First-principles data

Task: estimate the SevenNet-l3i5 (machine-learned potential) result for Nb2GeC (No. 156).
Answer: average volume per atom 17.1 A^3/atom

Q: What does r2SCAN+rVV10 give for monoclinic NbAlO4?
A: The average volume per atom is 11.7 A^3/atom.

Task: estimate the DFT (PBEsol) result for ZrMoS4 (No. 65).
Answer: average volume per atom 20.2 A^3/atom

Q: What does MACE-MPA-0 (machine-learned potential) give for Al5CuCo (No. 8) (-1.2% uniaxial strain parallel to [010])?
A: The average volume per atom is 14.2 A^3/atom.

Experimentally, unstrained ZnTe (P63mc) has a volume of 27.59 Å³/atom (diffraction).
Q: What does PBE+D3(BJ) give for hexagonal ZnTe (No. 186) (ε_biax = +1.5% in the (0001) plane)?
A: The average volume per atom is 28.8 A^3/atom.

Measurements on CsCu2Br3 (Cmcm) find a volume of 29.52 Å³/atom (diffraction).
Task: estimate the DFT (PBE) result for CsCu2Br3 (Cmcm).
Answer: average volume per atom 32.5 A^3/atom

Task: estimate the r2SCAN meta-GGA result for InScY6N8 (No. 12) (+4.5% uniaxial strain parallel to [100]).
Answer: average volume per atom 14.4 A^3/atom

As measured, PbSr3O (Pm-3m) has a volume of 27.32 Å³/atom (diffraction).
Task: estimate the r2SCAN meta-GGA result for antiperovskite PbSr3O.
Answer: average volume per atom 27.7 A^3/atom

Q: What does DFT (PBEsol) give for W2PbCaO8 (No. 82) (external pressure of 15 GPa)?
A: The average volume per atom is 12.0 A^3/atom.

Task: estimate the r2SCAN+D3(BJ) result for rocksalt LaO (No. 225).
Answer: average volume per atom 16.8 A^3/atom

Task: estimate the DFT-LDA result for cubic TiSnO3.
Answer: average volume per atom 11.6 A^3/atom

Task: estimate the rigid-ion Morse (force field) result for SnTiBa2O6 (No. 99) (ε_biax = -0.5% in the (001) plane) (remark: doubtful).
Answer: average volume per atom 13.3 A^3/atom